Simulation summary

[rev-vdW-DF2] trigonal SnMoSe3Te (space group P3m1, no. 156): volume = 24.6 Å³/atom
[PBEsol] C40 VSi2 (space group P6222), +3% biaxial strain in the (0001) plane: density of states within about 0.2 eV of the Fermi level = 0.554 states/eV per atom, energy relative to the unstrained cell = 27.40 meV/atom, mean in-plane stress, positive in tension = 11.09 GPa
[LDA] GeSiO4 (space group Cc), on the lattice of SnSiO4: calculated band gap = 4.10 eV
[PBE+U] orthorhombic K4NaCrO4 (space group Pmmn, no. 59): lattice constant a = 7.899 Å, lattice constant b = 8.271 Å, lattice constant c = 6.066 Å
[PBE] tetragonal FeNi3AgAl3 (space group P4mm, no. 99): density of states within about 0.2 eV of the Fermi level = 0.636 states/eV per atom
[PBE] CsKH4SO5 (space group Cm): mean distance from the K site to its 4 nearest neighbours = 2.747 Å
[LDA] langasite-type Ba3Ga3Si2NbO14: volume = 13.8 Å³/atom
[PBEsol] tetragonal Zn4P2S (space group P4/mmm, no. 123): volume = 17.2 Å³/atom
[GW (G₀W₀@PBE)] rhombohedral Ba2LaSbO6 (space group R-3, no. 148), (0001) biaxial strain, ε = +2%: calculated smallest direct gap = 5.356 eV
[PBE] orthorhombic BaAg2TiSe4 (space group I222, no. 23), (001) biaxial strain, ε = +1% (remark: doubtful: the gap is so narrow that the bands may be crossed or inverted): calculated band gap = 0.11 eV
[r2SCAN] tetragonal Ta2WMo2 (space group I4mm, no. 107): calculated band gap = 0.00 eV
[r2SCAN] tetragonal Zr2CP (space group P4/mmm, no. 123): elastic Debye temperature = 589.0 K
[PET-MAD-S 1.6 (machine-learned potential)] monoclinic ZrTa2C3 (space group C2/c, no. 15): volume = 11.7 Å³/atom
[PET-MAD-S 1.6 (machine-learned potential)] rhombohedral PbSi4CGe4 (space group R3m, no. 160): bulk modulus = 73 GPa
[r²SCAN+rVV10] 1T-SnSe2 (space group P-3m1), -1% biaxial strain in the (0001) plane: energy relative to the unstrained cell = 2.375 meV/atom, mean in-plane stress, positive in tension = -1.379 GPa
[r2SCAN] hexagonal LaCrGe3 (space group P63/mmc, no. 194) (remark: doubtful: it includes the strain energy of another functional's geometry): formation energy = -0.46 eV/atom
[PBE] RbSnI3 (space group Pm-3m): calculated smallest direct gap = 0.173 eV
[GFN1-xTB (tight binding)] gallium arsenide (GaAs), (110) biaxial strain, ε = -1%: lowest optical phonon at the zone centre (negative if imaginary) = 214.7 cm⁻¹
[SevenNet-l3i5 (machine-learned potential)] cubic SrRuSe3 (space group Pm-3m, no. 221): lowest optical phonon at the zone centre (negative if imaginary) = -126.4 cm⁻¹
[PBEsol] orthorhombic NaLi2S3 (space group Amm2, no. 38): formation energy = -0.88 eV/atom
[PW91] trigonal GePb2C2Sn (space group P3m1, no. 156): density of states within about 0.2 eV of the Fermi level = 0.407 states/eV per atom
[HSE06@PBE] monoclinic ordered Ga0.75Al0.25N (space group Cm, no. 8), ε_[001] = -2.4%, uniaxial: calculated band gap = 3.71 eV; vs observed: Ga0.75Al0.25N (alloy, P63mc): band gap 3.95 eV (film, 106 nm, 300 K, spectroscopic ellipsometry)
[PBEsol] orthorhombic PbSi2C3 (space group Imm2, no. 44), ε_[010] = +2.4%, uniaxial: hole mass (harmonic mean over directions) = 0.796 m_e, energy relative to the unstrained cell = 7.525 meV/atom, uniaxial stress, positive in tension = 7.723 GPa
[r²SCAN+rVV10] orthorhombic molybdenum digermanide, ε_[001] = +3%, uniaxial: density of states within about 0.4 eV of the Fermi level = 0.137 states/eV per atom